Calculated properties

crystal	space group	case	measured	theory	remark	result
SnGeBi4Se8	#8	-	-	vdW-DF2	-	formation energy -0.37 eV per atom
Au3Ag3Ga	P63/m	-	-	GGA-PBEsol	-	bulk modulus 135 GPa
MgB2F8	#12	neutral vacancy on the boron sublattice (V_B), 33-atom cell	-	RS-DDH	doubtful	calculated widest gap near the Fermi level 7.568 eV
CsRbK2Sr4Bi4	I4mm	-	-	r²SCAN	-	hole mass (harmonic mean over directions) 0.830 m_e; energy of mixing from RbKSr2Bi2 and CsKSr2Bi2 in the P4mm structure 0.227 meV/atom
PdNiIn3 intermetallic	#164	(10-10) facet, 7.7 Å film	-	HSEsol	-	density of states within about 0.2 eV of the Fermi level 0.350 states/eV per atom
Ge4TeSe3	#221	-	Ge4TeSe3 (alloy, P63mc): bulk modulus = 20 GPa (synchrotron powder XRD in a diamond anvil cell)	r2SCAN+rVV10	-	bulk modulus 62 GPa
Ir3Rh intermetallic	#139	(100) facet, 7.6 Å film	-	r2SCAN+rVV10	-	surface energy 3.55 J/m²
tetragonal perovskite NbSrO3	#140	(100) facet, 11.3 Å film	-	r²SCAN	-	work function 2.56 eV
V3C2	Cmcm	-	-	r²SCAN	-	formation energy -0.64 eV per atom
InAlO3 (indium aluminum oxide)	-	film, in (100) orientation,, about 10 Å thick (on the ordered crystal's own axes)	-	LDA	-	electron affinity 5.41 eV
AuK2I3Br2	#2	-	-	GGA-PBEsol	doubtful: the gap is so narrow that the bands may be inverted	hole mass (harmonic mean over directions) 0.116 m_e
YFe4Si2 (yttrium iron silicide)	#136	-	-	LDA	-	density of states within about 0.4 eV of the Fermi level 0.895 states/eV per atom; spin polarisation near the Fermi level -14.56 %; largest spin moment on one atom 1.049 μB
TaW3N4 (tantalum tungsten nitride)	#187	-	-	r²SCAN	-	lattice constant a 2.874 Å; lattice constant c 11.54 Å
AuAlSe2 (gold aluminum selenide)	#12	-	-	HISS	-	volume 22.7 Å³ per atom
Pt2CuGa intermetallic	#123	-	-	r²SCAN	-	elastic constant C33 267.9 GPa; elastic constant C44 82.70 GPa; Poisson's ratio (Hill average) 0.337; longitudinal speed of sound in a polycrystal 4.514 km/s; transverse speed of sound in a polycrystal 2.239 km/s; elastic Debye temperature 310.4 K
Zn2Cd3S3Te2	#119	(100) facet, 4.2 Å film	-	r²SCAN	-	ionization potential 5.34 eV
Mg2PdAl intermetallic	#194	(0001) facet, 8.6 Å film	-	HSE06	-	density of states within about 0.2 eV of the Fermi level 0.259 states/eV per atom
Yb2CN2O2	#164	silicon on the carbon site (Si_C), 1 in 4	-	mBEEF	doubtful: it includes the strain energy of another functional's geometry	substitution energy 2.04 eV
Rb2PdPtO4	Amm2	(010) surface, 9.7 Å film	-	HSE06	doubtful: it includes the strain energy of another functional's geometry	surface energy 0.17 J/m²
Ti3Pd4	I4/mmm	-	-	r²SCAN	-	density of states within about 0.2 eV of the Fermi level 0.906 states/eV per atom
BaZnGa	P63/mmc	-	-	PET-OMat-S (machine-learned potential)	-	volume 29.6 Å³ per atom
PbZr3O7 (lead zirconium oxide)	#11	phosphorus on the oxygen site (P_O) (site 6 of 7), 1 in 28	-	r²SCAN	-	substitution energy 8.03 eV
PbCd2ZnSe4 (lead cadmium zinc selenide)	#8	(010) facet, 10.6 Å film	-	r²SCAN	-	electron affinity 3.84 eV
Ti5Ni7 intermetallic	#164	(10-10) facet, 8.2 Å film	-	HSE06	-	calculated band gap 0.00 eV